First-principles data

tetragonal RuCuAl4 (space group P4/mmm) / GGA-PBEsol / E_f: -0.27 eV/atom
BiSbTe3, 2D slab / GGA-PBE / valence band maximum below the vacuum level: 5.23 eV
orthorhombic ZrSnO4 (space group Cmmm) / DFT-LDA / theoretical density: 6.181 g/cc / mean nearest-neighbour (NN) spacing: 2.064 Å / lattice parameter along the a axis: 6.752 Å / length of lattice vector b: 6.817 Å / cell parameter along the c axis: 3.198 Å / average nearest-neighbor distance at the 6-coordinate Zr site: 2.080 Å
Ti3SnSe8, 2D slab, +2% biaxial strain in its plane / GGA-PBEsol / work function φ: 5.42 eV
HfAg (space group P4/nmm) / LAK / volume: 20.5 A^3/atom
hexagonal titanium monoaluminide (space group P-6m2), +2% biaxial strain in the (0001) plane / PET-OMat-S (machine-learned potential) / volume: 17.1 A^3/atom
In3Pb (space group Cmmm) / GGA-PBE / density of states within about 0.2 eV of the Fermi energy: 0.424 states/eV per atom / Fermi velocity averaged over the Fermi surface: 11.12 10⁵ m/s
Al2PSb (space group R3m), on the lattice of Al2AsSb / GGA-PBE / lowest zone-center optical phonon frequency (negative if imaginary): 80.30 1/cm
hexagonal zinc telluride (space group P63mc), +1% biaxial strain in the (0001) plane / PET-MAD-S 1.6+D3(BJ) (machine-learned potential) / energy relative to the unstrained structure: 1.690 meV/atom / mean in-plane stress σ∥ (positive = tensile): 0.981 GPa
trigonal ordered Ge0.625Si0.375 (space group P3m1), +3% biaxial strain in the (0001) plane / AM05 / energy relative to the unstrained structure: 21.45 meV/atom / mean in-plane stress σ∥ (positive = tensile): 4.904 GPa
trigonal PbSi2C3 (space group P3m1) / PET-OMat-S (machine-learned potential) (remark: without LO-TO splitting) / top zone-centre optical mode: 849 1/cm
CdI2-type platinum(IV) selenide, +2% biaxial strain in the (0001) plane / PBE+D3(BJ) / density of states within about 0.2 eV of the Fermi energy: 0.247 states/eV per atom / energy relative to the unstrained structure: 9.341 meV/atom / mean in-plane stress σ∥ (positive = tensile): 3.762 GPa
CaLa2VO6 (space group R-3) / r²SCAN / calculated gap between occupied and unoccupied bands at the sampled k-points (may overestimate the band gap, reported as 0 below 0.1 eV): 0.68 eV
cubic MoCo2 (space group Fd-3m) / GGA-PBEsol / volume: 11.6 A^3/atom
trigonal Sn2PtS4Se2 (space group P-3m1) / DFT-LDA (remark: doubtful: the gap is so narrow that the bands may be inverted) / directional harmonic mean hole mass ⟨1/mh*⟩⁻¹: 1.059 m_0
orthorhombic Na4AgCl5 (space group Immm) / GGA-PBE / lattice parameter along the a axis: 4.027 Å / length of lattice vector b: 5.670 Å / cell parameter along the c axis: 20.00 Å / theoretical density: 2.743 g/cc / mean nearest-neighbour (NN) spacing: 2.825 Å
monoclinic Ge9C (space group Cm) / GGA-PBEsol / E_f: 0.21 eV/atom
trigonal In3Ga5Te3Se5 (space group P3m1), -1.5% biaxial strain in the (0001) plane / PBE+D3(BJ) / εzz (z normal to the (0001) plane): 0.938 %
cubic LiMg2Ag (space group Fm-3m) / r2SCAN+D4 / density of states within about 0.2 eV of the Fermi energy: 0.317 states/eV per atom / Fermi velocity averaged over the Fermi surface: 11.04 10⁵ m/s
cubic KSb2 (space group Fd-3m) / MACE-MPA-0 (machine-learned potential) / longitudinal sound velocity vl (polycrystalline): 3.267 km/s / transverse elastic wave velocity in the polycrystal: 1.589 km/s / elastic-constant Debye temperature TD: 166.8 K
tetragonal BaCuPbO4 (space group I4mm) / SevenNet-l3i5 (machine-learned potential) / E_f: -1.23 eV/atom
trigonal ordered Si0.5Ge0.5 (space group P3m1), -1.5% uniaxial strain along [1-100], other dimensions held / PBEsol0 / calculated band gap Eg: 1.55 eV [experimental value: Si0.5Ge0.5 (alloy, amorphous): optical gap 1.43 eV (film, hydrogenated a-Si,Ge:H, about 50 at.% Ge, magnetron sputtered, Tauc plot)]
B2 TiRu (space group Pm-3m), at 6 GPa / GGA-PBEsol / volume: 13.8 A^3/atom [experimental value: TiRu (Pm-3m) at ambient pressure: volume 14.42 Å³/atom (diffraction)]
CdI2-type MgI2 (space group P-3m1) / HSE06@PBE / calculated band gap Eg: 4.44 eV
orthorhombic ordered W0.75Mo0.25Se2 (space group Imm2), -4.5% biaxial strain in the (010) plane / PBE+D3(BJ) / maximum first-shell bond length around molybdenum: 2.507 Å / εzz (z normal to the (010) plane): 1.867 %
cubic niobium monophosphide (space group Fm-3m) / r²SCAN / stiffness matrix element C44: 53.19 GPa / VRH Poisson's ratio: 0.285 / longitudinal sound velocity vl (polycrystalline): 6.838 km/s / transverse elastic wave velocity in the polycrystal: 3.749 km/s / elastic-constant Debye temperature TD: 491.3 K
Cd2ZnCl6 (space group C2/m), +1.6% biaxial strain in the (010) plane / PBE+D3(BJ) / energy relative to the unstrained structure: 1.304 meV/atom / mean in-plane stress σ∥ (positive = tensile): 0.661 GPa
rhombohedral ordered AlP0.6As0.4 (space group R3m) / vdW-DF-C09 / directional harmonic mean hole mass ⟨1/mh*⟩⁻¹: 0.350 m_0
hexagonal germanium(IV) oxide (space group P6422) / MACE-MPA-0 (machine-learned potential) / volume: 16.8 A^3/atom [experimental value: GeO2 (P42/mnm): volume 9.23 Å³/atom (diffraction)]
hexagonal ordered In0.5Ga0.5Te (space group P-6m2) / PBEsol+D3(BJ)-ATM / E_f: -0.22 eV/atom
trigonal ZrTi2N3 (space group P-3m1), on the lattice of ZrV2N3 / optB88-vdW / density of states within about 0.2 eV of the Fermi energy: 0.354 states/eV per atom
rhombohedral YSc3O6 (space group R3) / PET-OMat-S (machine-learned potential) / volume: 12.6 A^3/atom